First-principles data

InLiO2 [I4_1/amd, No. 141], -1% uniaxial strain along [001] by DFT (LDA) -> volume 10.5 Å³ per atom
AsGaTi6 [P-6m2, No. 187], +1% biaxial strain in the (0001) plane by DFT-PBEsol -> volume 15.7 Å³ per atom
B3Ru2 [P6_3/mmc, No. 194], -0.5% biaxial strain in the (0001) plane by DFT-PBEsol -> volume 9.2 Å³ per atom; vs measured: unstrained B3Ru2 (P63/mmc): volume = 9.36 Å³/atom (diffraction)
body-centered cubic V by DFT-PBE -> volume 13.5 Å³ per atom; vs measured: volume = 13.85 Å³/atom (diffraction)
AlInN3Sc [Imm2, No. 44], +1.6% uniaxial strain along [001] by SevenNet-l3i5+D3(BJ) (machine-learned potential) -> volume 10.9 Å³ per atom
CsCl-type AlCo, +1% uniaxial strain along [111] by RPBE -> volume 12.0 Å³ per atom
Ag2S4SnZn [I-4, No. 82] by DFT-r2SCAN -> volume 22.9 Å³ per atom
O2SbTl [P4mm, No. 99], -1.5% biaxial strain in the (001) plane by PBE+D3(BJ) -> volume 18.4 Å³ per atom
MoNiSi4 [R-3m, No. 166], at 2.5 GPa by DFT-PBEsol -> volume 14.0 Å³ per atom
VNbO4 [Cmmm], +2% biaxial strain in the (010) plane by SevenNet-l3i5 (machine-learned potential) -> volume 11.9 Å³ per atom
Co6Ge6Mg [P6/mmm, No. 191], -1% biaxial strain in the (10-10) plane by DFT-PBE -> volume 13.0 Å³ per atom; vs measured: unstrained Co6Ge6Mg (P6/mmm): volume = 13.27 Å³/atom (diffraction)
NbO8Ru3 [Cmmm, No. 65], at 4 GPa by GFN1-xTB (tight binding) -> volume 10.4 Å³ per atom
CsCl-type RuTi, at 5 GPa by DFT-PBEsol -> volume 13.8 Å³ per atom; vs measured: RuTi (Pm-3m) at ambient pressure: volume = 14.47 Å³/atom (diffraction)
delta-AuSn [P6_3/mmc, No. 194] by PET-OMat-S (machine-learned potential) -> volume 23.9 Å³ per atom; vs measured: volume = 22.35 Å³/atom (diffraction)
Cu3Co [Pmm2] by PET-OMat-S (machine-learned potential) -> volume 11.6 Å³ per atom
AlCo4Ni2Pt [R-3m, No. 166] by PET-OMat-S (machine-learned potential) -> volume 11.8 Å³ per atom
RhTe2 [Pa-3, No. 205] by PET-OMat-S (machine-learned potential) -> volume 23.1 Å³ per atom; vs measured: volume = 22.27 Å³/atom (diffraction)
O6Pb2SnZr [I4mm, No. 107], +1% biaxial strain in the (001) plane by MACE-MPA-0 (machine-learned potential) -> volume 14.9 Å³ per atom
GeO4Si [Pmn2_1, No. 31] by rigid-ion Morse (force field) -> volume 8.9 Å³ per atom
B2 PtTi [Pm-3m, No. 221] by DFT-PBE -> volume 16.0 Å³ per atom; vs measured: volume = 16.26 Å³/atom (diffraction)
α-Sn by DFT (LDA) -> volume 33.6 Å³ per atom; vs measured: volume = 34.19 Å³/atom (diffraction)
HfN2Ta [P3m1, No. 156] by SevenNet-0 (machine-learned potential) -> volume 14.0 Å³ per atom
CdSiSe2 [P-6m2], -2% uniaxial strain along [0001] by rev-vdW-DF2 -> volume 26.1 Å³ per atom
In2SeTe [R3m, No. 160] by DFT (LDA) -> volume 31.2 Å³ per atom